Calculated properties

strontium magnesium phosphide SrMg2P2 (I4/mmm, No. 139)
functional: DFT (r2SCAN)
remark: without LO-TO splitting
highest Γ-point phonon frequency: 362 cm-1

intermetallic CaLa2Hg3 (P4/mmm, No. 123)
functional: PET-OMAD-S (machine-learned potential)
remark: without LO-TO splitting
highest Γ-point phonon frequency: 156 cm-1

Ga2SbSe4 (I4/m)
functional: PET-OMAD-S (machine-learned potential)
remark: without LO-TO splitting
highest Γ-point phonon frequency: 275 cm-1

vanadium aluminium carbide MAX phase (P6_3/mmc, No. 194), uniaxial strain ε = +4.5% along [1-100]
functional: PET-MAD-S 1.6 (machine-learned potential)
remark: without LO-TO splitting
highest Γ-point phonon frequency: 698 cm-1

GePbN2O (Cm, No. 8)
functional: PET-MAD-S 1.6+D3(BJ) (machine-learned potential)
remark: without LO-TO splitting
highest Γ-point phonon frequency: 778 cm-1

stannite-type InZn2CuS4, uniaxial strain ε = +2.4% along [110]
functional: hybrid DFT (HSE06)
remark: without LO-TO splitting
highest Γ-point phonon frequency: 332 cm-1

yttrium sulfofluoride (YSF) (Pnma, No. 62)
functional: DFT (PBEsol)
remark: without LO-TO splitting
highest Γ-point phonon frequency: 352 cm-1

Ba2NF (R-3m, No. 166), at 6 gigapascals
functional: DFT (r2SCAN)
remark: without LO-TO splitting
highest Γ-point phonon frequency: 418 cm-1

silver vanadium selenide Ag3VSe4 (P-43m, No. 215)
functional: PET-OMat-S (machine-learned potential)
remark: without LO-TO splitting
highest Γ-point phonon frequency: 302 cm-1

β-Cu2HgI4 (I-42m), -3% uniaxial strain along [001]
functional: GFN1-xTB (tight binding)
remark: without LO-TO splitting
highest Γ-point phonon frequency: 180 cm-1

strontium orthogermanate (Sr2GeO4) (I4/mmm, No. 139), under biaxial strain of +2% in the (001) plane, other dimensions fixed
functional: DFT (PBEsol)
remark: without LO-TO splitting
highest Γ-point phonon frequency: 551 cm-1

ordered Mg0.4Cd0.6S (R-3m, No. 166), constrained to the Mg2Pb3S5 lattice
functional: DFT (PBEsol)
remark: without LO-TO splitting
highest Γ-point phonon frequency: 293 cm-1

cesium gold magnesium telluride CsAuMgTe2 (Cmme, No. 67), under biaxial strain of +3% in the (010) plane, other dimensions fixed
functional: SevenNet-0 (machine-learned potential)
remark: without LO-TO splitting
highest Γ-point phonon frequency: 231 cm-1

TaCs3S2Se2 (Fmm2, No. 42)
functional: DFT (PBEsol)
remark: without LO-TO splitting
highest Γ-point phonon frequency: 428 cm-1

intermetallic Mn2Fe3 (Fmmm, No. 69)
functional: MEAM (force field)
remark: without LO-TO splitting
highest Γ-point phonon frequency: 265 cm-1

ZnO (P3m1), -1.2% biaxial strain in the (0001) plane
functional: DFT (r2SCAN)
remark: without LO-TO splitting
highest Γ-point phonon frequency: 573 cm-1
lab value: ZnO (P63mc): highest zone-centre phonon = 552 cm⁻¹ (the silent B1 mode, at 10 K, by inelastic neutron scattering, on a single crystal)